In experiments on Ti3Cu (P4/mmm), the volume is 15.53 Å³/atom (diffraction). When Ti₃Cu (Pm-3n, no. 223) is calculated with r2SCAN, the atomic volume is 15 A^3/atom. We ran r2SCAN on CsScGeBr6 (P312) (at 4 GPa) and found that its a-axis length is 7.037 Å, its unit-cell parameter c is 6.635 Å, its volumetric mass density is 4.260 g cm⁻³, its average nearest-neighbor distance ⟨d_NN⟩ is 2.712 Å, its smallest first-neighbour distance of bromine is 2.622 Å and its longest Br bond length in the first coordination shell is 2.725 Å.